First-principles data

According to MS2, SrGeF [R-3m, No. 166] has an electron effective mass of 0.08 m_e.
At the r2SCAN level, CoO [F-43m] (spins parallel) (remark: doubtful) shows a volume of 11.7 Å³/atom. Experiment gives CoO (Fm-3m) a volume of 9.65 Å³/atom (diffraction).
According to GLLB-SC, CsAlSe2O8 [P-3m1] (at 8 GPa) has a hole mass (harmonic mean over directions) of 2.647 m_e.
According to MACE-MPA-0 (machine-learned potential), Cd₅Se₄Te [I4/mmm, No. 139] has an elastic constant C44 of 21.39 GPa, a Poisson's ratio (Hill average) of 0.299, a longitudinal speed of sound in a polycrystal of 3.449 km/s, a transverse speed of sound in a polycrystal of 1.845 km/s and an elastic Debye temperature of 210.3 K.